Calculated properties

According to DFT (PBE), ordered Hf0.5Ti0.5O2 (space group P2_1, no. 4) (remark: doubtful: it includes the strain energy of another functional's geometry) has a formation energy per atom of -3.19 eV atom⁻¹. When HfTiO4 (orthorhombic alpha-PbO2 type, disordered, Pbcn) is measured, the formation enthalpy is -2034 kJ/mol (powder, 298 K, oxide-melt solution calorimetry with tabulated oxide enthalpies).
According to DFT-LDA, GaAlAsBi (space group I2_12_12_1, no. 24) (+2% biaxial strain in the (001) plane) has an E_strain of 5.443 meV atom⁻¹ and a half-trace of the in-plane stress tensor (compression negative) of 1.643 GPa.
According to DFT (PBEsol), In7Cu3Ni4 (space group P3m1, no. 156) (remark: doubtful) has a density of electronic states g(E) within roughly 0.4 eV on either side of the Fermi level of 0.769 states/eV per atom.
According to DFT-LDA, cesium aluminate (space group Fd-3m, no. 227) has a Poisson's ratio from the Hill-averaged bulk and shear moduli of 0.302, a longitudinal sound speed in the polycrystalline material of 5.879 km s⁻¹, a polycrystalline transverse sound velocity of 3.132 km s⁻¹ and a Debye temperature from elastic constants of 411.9 K.
At the GW (G0W0 from PBE) level, ordered Si0.375Ge0.625 (space group Cm, no. 8) (+0.5% biaxial strain in the (001) plane) shows a theoretical minimum vertical band gap of 0.704 eV.
At the MACE-MPA-0 (machine-learned potential) level, Ni4GeSi3 (space group Pm) (remark: without LO-TO splitting) shows a highest-frequency Γ mode without LO–TO splitting of 360 cm⁻¹.
According to MACE-MPA-0 (machine-learned potential), PbSb2O6 (space group R-3m) (remark: without LO-TO splitting) has a highest-frequency Γ mode without LO–TO splitting of 778 cm⁻¹.
At the DFT-LDA level, ordered WGe0.5Si1.5 (space group Cm, no. 8) (+2% uniaxial strain along [001]) shows a density of electronic states g(E) within roughly 0.2 eV on either side of the Fermi level of 0.127 states/eV per atom.
At the DFT (PBE) level, GaInAsSb (space group Cm, no. 8) (+1% biaxial strain in the (010) plane) shows an a-axis length of 16.47 Å, a length of lattice vector b of 4.338 Å, a unit-cell parameter c of 10.56 Å, a D_calc of 5.235 g/cc, an average nearest-neighbour interatomic distance of 2.625 Å and a shortest bond length from Sb to its first coordination sphere of 2.664 Å.
At the DFT (PBEsol) level, a free-standing 2D crystal of ordered HfSe1.5S0.5 (-1.6% uniaxial strain along a shortest lattice vector) shows an in-plane strain perpendicular to the loading direction of 0.303 %.
According to DFT (PBEsol), ZrCs2F4Br2 (space group P4/mmm, no. 123) has a lowest zone-center optical phonon frequency (negative if imaginary) of 34.25 cm⁻¹.
According to r2SCAN meta-GGA, BiCoTi (space group F-43m, no. 216) has a formation energy per atom of -0.29 eV atom⁻¹.